- ZnMgRb2Br6 [P4/m]: HSE06, on PBEsol's cells dE_g/dP (HSE06) 165.9 meV per GPa
- KNa3Pt2As4 [Amm2]: r²SCAN crystallographic density Dx 5.61 g/cc, E_coh per atom 3.25 eV atom⁻¹
- InAuO2 [P63/mmc]: r2SCAN+rVV10 shear modulus 35 GPa, Young modulus 96 GPa
- BaZnO4 [I-42d]: r²SCAN magnetic moment per atom 0.00 μB per atom
- Tb2MgGe2 [P4/mbm]: PBE E_form -0.78 eV atom⁻¹
- Co6MgP4 [P-6m2]: r²SCAN magnetic moment per atom 0.18 μB per atom
- LiAlC2N4 [Pbcn]: r²SCAN crystallographic density Dx 2.39 g/cc, signed distance to the hull of all other phases (positive above) -3 meV atom⁻¹, E_coh per atom 5.60 eV atom⁻¹
- SrSiS3 [P212121]: r2SCAN+rVV10 crystallographic density Dx 2.98 g/cc, signed distance to the hull of all other phases (positive above) 17 meV atom⁻¹, E_coh per atom 4.69 eV atom⁻¹
- Mg2TcH7 [I4/mmm]: r²SCAN (remark: the magnetic order is undecided) maximum magnetic moment on an individual atom 0.24 Bohr magnetons, Js 0.11 T, absolute DOS spin polarization at EF 31 %, energy of the lowest non-ferromagnetic order relative to the ferromagnetic state 0.0 meV per magnetic atom
- MoTaTe2Se2 [P-6m2]: r2SCAN+rVV10 volume per atom 24.0 Å^3/atom
- Li2CO3 [C2]: HSE06 computed direct band gap 7.55 eV [experiment: Li2CO3 (C2/c): optical gap = 7.5 eV (roughly, between 7.1 and 7.6 eV by the onset's assumed shape, at 295 K, by reflection electron energy loss spectroscopy)]
- AlZr3O [Pm-3m]: r²SCAN (remark: the magnetic order is undecided) magnetic moment per atom 0.15 μB per atom
- SnPrNaO4 [Pmc21]: r²SCAN volume per atom 13.7 Å^3/atom
- Mg2SrP2 [P-3m1]: r²SCAN volume per atom 23.2 Å^3/atom
- AgGaSiSe4 [I-4]: r2SCAN+rVV10 crystallographic density Dx 4.97 g/cc, signed distance to the hull of all other phases (positive above) -3 meV atom⁻¹, E_coh per atom 3.63 eV atom⁻¹ [experiment: AgGaSiSe4 (orthorhombic): density = 5.003 g/cm³ (180 K, calculated from X-ray cell)]
- FeMnKF6 [Pmmm]: r2SCAN+rVV10 E_form -2.87 eV atom⁻¹
- CrScTe3 [Fddd]: r²SCAN computed direct band gap 0.33 eV
- PtLa2 [R-3m]: r²SCAN shear modulus 10 GPa, Young modulus 27 GPa
- NbTi3C4 [I4/mmm]: r²SCAN crystallographic density Dx 5.66 g/cc, signed distance to the hull of all other phases (positive above) -1 meV atom⁻¹, E_coh per atom 7.29 eV atom⁻¹, DOS at the Fermi level 0.23 per eV per atom
- Ru3HfB [Pm-3m]: PBE E_form -0.47 eV atom⁻¹
- AgYSr2Se4 [C2/m]: r²SCAN computed Eg 1.59 eV
- FeMg2AcH8 [P-3m1]: r²SCAN volume per atom 9.6 Å^3/atom
- K2LiYF6 [Fm-3m]: r²SCAN volume per atom 14.7 Å^3/atom
- SmKS2 [R-3m]: r2SCAN+rVV10 shear modulus 30 GPa, Young modulus 75 GPa
- NbI4 [Cc]: HSE06 computed direct band gap 0.95 eV
- ZrAl3-type TlPd3 [I4/mmm]: r²SCAN magnetic moment per atom 0.00 μB per atom
- Y2CI2 [R-3m]: r2SCAN+rVV10 magnetic moment per atom 0.00 μB per atom
- WTbB4 [Cmmm]: PBE crystallographic density Dx 9.98 g/cc, signed distance to the hull of all other phases (positive above) 7 meV atom⁻¹, DOS at the Fermi level 0.07 per eV per atom
- W3O8Cl2 [P6]: r²SCAN volume per atom 23.5 Å^3/atom
- Nb4Li3O8 [P2/m]: r²SCAN volume per atom 10.3 Å^3/atom
- RuBaO2N [Imma]: a test of r2SCAN's magnetic order (no splitting calculated) average altermagnetic splitting ⟨ΔE⟩ from HSE06 0.000 eV
- FeBaO3 [P-3m1]: r2SCAN+U magnetic moment per atom 0.00 μB per atom [experiment: FeBaO3 (cubic perovskite, Pm-3m): saturation moment per atom = 0.7 μB (powder, in a saturating field, magnetisation)]